Sb2GaAs3 in I-4m2, no. 119
functional: LDA
volume: 27.2 Å³ per atom

Ta2W2MoN5 in C2, no. 5, pressurized to 2 GPa
functional: PET-OMat-S (machine-learned potential)
volume: 10.5 Å³ per atom

AlW3 in Fm-3m
functional: PBEsol
volume: 15.4 Å³ per atom

GaP in R-3m, no. 166, pressurized to 4 GPa
functional: MACE-MPA-0 (machine-learned potential)
volume: 19.8 Å³ per atom
observed: GaP (F-43m) at ambient pressure: volume 20.24 Å³/atom (diffraction)

ordered W0.5Mo0.5 in Cmmm, no. 65, (010) biaxial strain, ε = -1%
functional: r²SCAN
volume: 15.7 Å³ per atom

AlCu in P-1, no. 2, uniaxial strain ε = +1% along [001]
functional: CHGNet 0.3.0 (machine-learned potential)
volume: 14.0 Å³ per atom
observed: unstrained AlCu (C2/m): volume 14.03 Å³/atom (diffraction)

InGa6Sb7 in Imm2, no. 44, uniaxial strain ε = +1.5% along [010]
functional: r²SCAN+D3(BJ)
volume: 29.5 Å³ per atom

Na2MgSn in P63/mmc, +2% uniaxial strain along [0001]
functional: MACE-MPA-0+D3(BJ) (machine-learned potential)
volume: 26.4 Å³ per atom
observed: unstrained Na2MgSn (P63/mmc): volume 27.85 Å³/atom (293 K, diffraction)

ordered Mg0.25Zn0.75O in Pm, no. 6
functional: PBE
volume: 12.3 Å³ per atom

InGa2Al3N6 in P3m1, no. 156, (11-20) biaxial strain, ε = -1.6%
functional: PBEsol
volume: 11.3 Å³ per atom

ilmenite-type MgSnO3 in R-3, -0.75% uniaxial strain along [0001]
functional: rigid-ion Morse (force field)
volume: 11.4 Å³ per atom

NbMo3 in Cmmm, no. 65
functional: SevenNet-l3i5 (machine-learned potential)
volume: 16.4 Å³ per atom